Simulation summary

orthorhombic Ta4Si3 (space group Pbcm, no. 57) | r²SCAN | heat of formation: -0.58 eV per atom
orthorhombic BaFe2TeO6 (space group Cmc2_1, no. 36) | r²SCAN | heat of formation: -1.82 eV per atom
trigonal Hf2Te (space group P-3m1, no. 164) | r2SCAN+D4 | heat of formation: -0.41 eV per atom
Ag5PO4 (space group I-4) | r2SCAN+rVV10 | heat of formation: -0.84 eV per atom
GdN (space group Fm-3m) | r²SCAN | heat of formation: -1.78 eV per atom; vs experiment: formation enthalpy = -331 kJ/mol (rock salt)
monoclinic AgGa2ZrO6 (space group P2/c, no. 13) | r²SCAN | heat of formation: -2.15 eV per atom
monoclinic (CH3Cl)2(Cl2) (space group P2_1/c, no. 14) | rev-vdW-DF2 | heat of formation: -0.25 eV per atom
tetragonal Fr4MnCl6 (space group I4/mmm, no. 139) | r2SCAN+U+rVV10 | heat of formation: -2.07 eV per atom
BiWO4 (space group P21/c) | r2SCAN+U | heat of formation: -1.86 eV per atom
orthorhombic Ca2Si | r2SCAN+rVV10 | heat of formation: -0.56 eV per atom; vs experiment: formation enthalpy = -168 kJ/mol (powder, 298 K, Knudsen effusion mass spectrometry and microbalance)
monoclinic Li2TaO3 (space group P2_1/m, no. 11) | r²SCAN | heat of formation: -2.56 eV per atom
monoclinic YRhTiO5 (space group P2_1, no. 4) | r²SCAN | heat of formation: -2.59 eV per atom